{"formula": "Ga2CoTe4", "sg": "P-42m", "xc": "DFT (PBE)", "ρ [g cm⁻³]": 5.551, "average distance from each atom to its closest neighbor [angstrom]": 2.592, "lattice parameter a [angstrom]": 5.964, "c-axis lattice parameter [angstrom]": 5.960, "⟨dNN⟩ (Co site, 4-fold coordination) [angstrom]": 2.555}
{"formula": "orthorhombic Cu3LaBa2O7", "case": "under biaxial strain of -1.6% in the (001) plane", "xc": "CHGNet 0.3.0 (machine-learned potential)", "strain energy [meV per atom]": 4.677, "average in-plane stress (σxx + σyy)/2 (tensile > 0) [GPa]": -3.477}
{"formula": "Ti4CN3", "sg": "Pm-3m", "case": "under uniaxial strain of +1% in the [110] direction, other dimensions fixed", "xc": "DFT (PBEsol)", "N(E) within ~0.2 eV of EF [states/eV per atom]": 0.366, "strain energy [meV per atom]": 1.528, "tension-positive uniaxial stress [GPa]": 5.358}
{"formula": "Ni7PtSi8", "sg": "Cm", "xc": "rev-vdW-DF2", "N(E) within ~0.4 eV of EF [states/eV per atom]": 0.290}
{"formula": "ZrSnS4", "sg": "Imma", "xc": "MACE-MPA-0 (machine-learned potential)", "formation energy per atom [eV atom⁻¹]": -0.9}
{"formula": "ZrO2", "sg": "P42/nmc", "xc": "DFT (PBEsol)", "structural energy difference relative to the Pbcn form [meV per atom]": -49.13}
{"formula": "V2NbHfO8", "sg": "C2/m", "case": "opposite spins on successive (110) layers", "xc": "DFT (PBE)", "ρ [g cm⁻³]": 6.138, "average distance from each atom to its closest neighbor [angstrom]": 1.975}
{"formula": "ordered Ta1.5Nb0.5O5", "sg": "Pmm2", "case": "+4.5% strain applied along the [001] axis", "xc": "PET-OMat-S (machine-learned potential)", "mean atomic volume [Å³/atom]": 13}
{"formula": "Heusler InAg2Tm", "xc": "r2SCAN+rVV10", "magnetization M [μB per atom]": 0.4}
{"formula": "Mo3P", "sg": "I-42m", "case": "+1% biaxial strain in (001), no Poisson relaxation", "xc": "DFT (PBE)", "N(E) within ~0.4 eV of EF [states/eV per atom]": 0.734, "strain energy [meV per atom]": 4.818, "average in-plane stress (σxx + σyy)/2 (tensile > 0) [GPa]": 5.494}
{"formula": "ordered Mg0.25Zn0.75O", "sg": "Cm", "case": "strained +5.4% in shear between [010] and [100]", "xc": "HSE06@PBE", "computed smallest direct gap [eV]": 3.041, "experimental value": "Mg0.25Zn0.75O (alloy, wurtzite, P63mc): band gap 3.8 eV (film, 300 K, optical absorption)"}
{"formula": "Mn6IrFeN2", "sg": "Fm-3m", "case": "-1.2% biaxial strain in the (001) plane", "xc": "DFT (PBE)", "ρ [g cm⁻³]": 9.771, "average distance from each atom to its closest neighbor [angstrom]": 2.009, "minimum first-shell coordination distance d_min of Mn [angstrom]": 1.849, "distance from manganese to the furthest atom in its first coordination sphere [angstrom]": 1.882, "strain component in the direction normal to (001) [%]": 0.552}
{"formula": "cubic PbCsCl3", "xc": "SevenNet-l3i5 (machine-learned potential)", "mean atomic volume [Å³/atom]": 38, "experimental value": "volume 35.22 Å³/atom (diffraction)"}
{"formula": "ordered ScGa0.5Al0.5O3", "sg": "Cm", "xc": "DFT (PBE)", "remark": "doubtful: it includes the strain energy of another functional's geometry", "formation energy per atom [eV atom⁻¹]": -2.9}
{"formula": "AlGa2PSb2", "sg": "P3m1", "xc": "DFT (PBEsol)", "N(E) within ~0.2 eV of EF [states/eV per atom]": 0.051}
{"formula": "Zr2NSe", "sg": "P4/mmm", "xc": "SevenNet-0 (machine-learned potential)", "mean atomic volume [Å³/atom]": 16}
{"formula": "ordered Li2Sn0.5Si0.5As2", "sg": "Amm2", "xc": "DFT (PBEsol)", "mean atomic volume [Å³/atom]": 21}
{"formula": "Cu3Au-type Ir3Ta", "xc": "PET-MAD-S 1.6 (machine-learned potential)", "lowest zone-centre optic mode frequency (negative when imaginary) [cm-1]": 134.4}
{"formula": "Ru2CrLi", "sg": "Fm-3m", "case": "under biaxial strain of +1% in the (001) plane", "xc": "PET-MAD-S 1.6 (machine-learned potential)", "lowest zone-centre optic mode frequency (negative when imaginary) [cm-1]": 143.7}
{"formula": "Ti3P2S3", "sg": "P-62m", "xc": "PET-OMAD-S (machine-learned potential)", "remark": "without LO-TO splitting", "highest phonon wavenumber at q = 0 (without LO–TO splitting) [cm-1]": 428}
{"formula": "GaRu2Gd6", "sg": "Immm", "xc": "PBE+U", "formation energy per atom [eV atom⁻¹]": -0.3}
{"formula": "Cr2Tl", "sg": "I4/mmm", "xc": "DFT (PBEsol)", "remark": "without LO-TO splitting", "highest phonon wavenumber at q = 0 (without LO–TO splitting) [cm-1]": 334}
{"formula": "Sc3InAl2N6", "sg": "C2", "case": "-1% uniaxial strain along [001]", "xc": "DFT (PBEsol)", "mean atomic volume [Å³/atom]": 10}
{"formula": "Bi4Sb2Te9", "sg": "C2/m", "case": "under biaxial strain of +3% in the (001) plane", "xc": "PBE+D3(BJ)", "mean atomic volume [Å³/atom]": 34}